Computed values

At the HSE06 level, MoP₂ (molybdenum diphosphide) (No. 36) shows a calculated electronic band gap of 0.00 eV. When it is measured, the band gap is 0 eV (orthorhombic Cmc21, metallic, no gap).
According to HSE06, PbGeSTe (No. 8) has a calculated electronic band gap of 0.98 eV.
According to r²SCAN, CoPt3 (C2/m) (+1.2% biaxial strain in the (001) plane) has a calculated electronic band gap of 0.00 eV.
According to HSE06, ScLu₃B₈ (No. 191) has a calculated electronic band gap of 0.00 eV.
At the HSE12s level, Si₅CGe₄ (No. 119) (external pressure of 6 GPa) shows a calculated electronic band gap of 0.00 eV.
At the GGA-PBEsol level, Bi₂Au₃Na₂Cs (No. 166) (remark: doubtful: it relaxed to a cell whose proportions differ from the given one's by over 8%) shows a calculated electronic band gap of 0.00 eV.
At the HISS level, TlIrMnTa (No. 216) shows a calculated electronic band gap of 0.96 eV.
At the HSE06 level, ZnLa3O (Pm-3m) (on the lattice of MgLa3O) shows a calculated electronic band gap of 0.00 eV.
According to WC, Co₅MnP (No. 123) has a calculated electronic band gap of 0.00 eV.
According to DD-RSH-CAM, Al₂MgSe₄ (No. 166) has a calculated electronic band gap of 2.50 eV.
According to r²SCAN+D3(BJ), InNbO₄ (indium niobate) (No. 13) (external pressure of 4 GPa) has a calculated electronic band gap of 3.89 eV.
At the HSEsol level, MgSc2In (Cmcm) shows a calculated electronic band gap of 0.00 eV.
According to CAM-B3LYP, AuRb₄I₃ (No. 65) (external pressure of 6 GPa) has a calculated electronic band gap of 6.56 eV.
At the HSE06 level, Zn₆Pd₄ScZr (No. 107) shows a calculated electronic band gap of 0.00 eV.
At the HSE06 level, B₄PAs₂Sb (No. 25) (biaxial ε∥ = -0.5%, (100) plane) shows a calculated electronic band gap of 1.19 eV.
At the rVV10 level, SnYCsCl₆ (No. 149) (biaxial ε∥ = -1.5%, (0001) plane) shows a calculated electronic band gap of 3.83 eV.
According to GGA-PBEsol, ZnIrMg (No. 74) has a calculated electronic band gap of 0.00 eV.
According to r²SCAN, Ta2Pb (Cmcm) has a calculated electronic band gap of 0.00 eV.
According to r²SCAN+D3(BJ), Lu₂CCl₂ (No. 166) has a calculated electronic band gap of 1.19 eV.
At the HSE03 level, GaBAs₂ (No. 156) (biaxial ε∥ = +2.4%, (0001) plane) shows a calculated electronic band gap of 0.48 eV.
At the HSE06 level, ZnLiCsO₂ (No. 119) shows a calculated electronic band gap of 4.15 eV.
At the HSE06 level, ScSb (P63/mmc) (at 2 GPa) shows a calculated electronic band gap of 0.00 eV.
At the HSEsol level, ordered Mg₀.₇₅Cd₀.₂₅O (No. 156) (at the lattice parameters of Mg₃ZnO₄) shows a calculated electronic band gap of 2.63 eV.
At the r²SCAN level, CdSbO2F (P21/m) (+0.5% biaxial strain in the (100) plane) shows a calculated electronic band gap of 2.54 eV.